DFT results

With MACE-MPA-0 (machine-learned potential), we obtain for Cu2Ni3Sn2 [R-3m] a compression modulus of 112 GPa. Calculations on NiSe2 [P-3m1] with r²SCAN+rVV10 yield an electronic density of states near the Fermi level (within about 0.2 eV) of 0.435 states/eV per atom and an average Fermi velocity of 4.938 10⁵ m/s. With HSE06, we obtain for NaIn3P2Te2 [P-4m2] (-3% biaxial strain parallel to (001)) a calculated direct gap Eg,dir of 1.237 eV, an energy relative to the unstrained structure of 11.97 meV per atom and an average in-plane stress (σxx + σyy)/2 (tensile > 0) of -2.114 GPa. Calculations on HgWO4 [I4_1/a] with PBEsol yield a CBM effective mass of 0.53 mₑ. Calculations on Pb5S3Te2 [C2/m] with PBEsol yield a ΔEf of -0.46 eV per atom. Calculations on Mg4GaNbO8 [F-43m] with HSE06 yield a calculated direct gap Eg,dir of 5.124 eV. With DD-PBE0, we obtain for Se4O9 [R-3] (-2% biaxial strain in the (0001) plane) a calculated direct gap Eg,dir of 3.485 eV. With HISS, we obtain for NaO3 [P2_1] (remark: doubtful: it relaxed to a cell whose proportions differ from the given one's by over 8%) an atomic volume of 13.3 Å3/atom. As measured, NaO3 (Imm2) has a volume of 13.33 Å³/atom (diffraction).